Formula & Space group & System & Method & Remark & Result & measured \\
\hline
trigonal potassium silver bromide (K2AgBr3) & P-3m1 & - & PBE0 & - & calculated min. direct gap 4.142 eV & - \\
Hf3ZrO8 & P-42m & -2.4% biaxial strain in the (001) plane & HSE06@PBE & - & calculated min. direct gap 6.533 eV & - \\
hexagonal Zr2N2S & P6_3/mmc & - & DFT-LDA & - & calculated min. direct gap 1.566 eV & - \\
HfZrO4 & Cmmm & - & GW (G0W0 from PBE) & - & calculated min. direct gap 5.140 eV & - \\
zincblende GaP & - & - & PBE0@PBE & - & calculated min. direct gap 3.475 eV & smallest direct gap 2.76 eV (300 K) \\
trigonal AlNO4 & P3_221 & - & HSE06 hybrid DFT & - & calculated min. direct gap 7.548 eV & - \\
La2Ti2O7 & Cmc21 & -1.5% biaxial strain in the (010) plane, other dimensions held & HSEsol & - & calculated min. direct gap 4.478 eV & unstrained La2Ti2O7 (monoclinic perovskite, P21): band gap 3.8 eV \\
ordered MoSe0.5Te1.5 & - & 2D form, uniaxial strain of +1% in the sheet plane, transverse to the shortest primitive vector & RPBE & - & calculated min. direct gap 1.232 eV & - \\
orthorhombic Cs2CdSnBr5Cl & Amm2 & at p = 4 GPa & DFT (PBEsol) & doubtful: the gap is so narrow that the bands may be crossed or inverted & calculated min. direct gap 1.150 eV & - \\
cubic ordered AlSb0.75P0.25 & P-43m & under biaxial strain of -2% in the (001) plane & HSE06@PBE & - & calculated min. direct gap 1.357 eV & - \\
monoclinic Na2Cu2TeO6 & C2/m & - & PBE0 & - & calculated min. direct gap 4.593 eV; maximum atom-resolved spin moment 0.736 μB & - \\
orthorhombic ordered Sc0.75Al0.25N & Pmmm & - & LDA (VWN) & - & calculated min. direct gap 0.164 eV & - \\
cubic copper oxide (Cu2O) & Pn-3m & under biaxial strain of +0.8% in the (001) plane & DFT (PBE) & - & calculated min. direct gap 0.513 eV & unstrained Cu2O (Pn-3m): band gap 2.2 eV (0 K) \\
NaAsSeTe & R3m & - & r2SCAN meta-GGA & - & calculated min. direct gap 1.451 eV & - \\
tetragonal ordered GaP0.5As0.5 & P-4m2 & - & PBE0@PBE & - & calculated min. direct gap 2.630 eV & GaP0.5As0.5 (alloy, F-43m): smallest direct gap 2.04 eV (polycrystal, 1e+17 carriers per cm³, 300 K, electroreflectance) \\
tetradymite-type Sb2SeTe2 & R-3m & under biaxial strain of -1.6% in the (0001) plane & r2SCAN+D3(BJ) & - & calculated min. direct gap 0.275 eV & unstrained Sb2SeTe2 (R-3m): band gap 0.34 eV (296 K, optical transmission) \\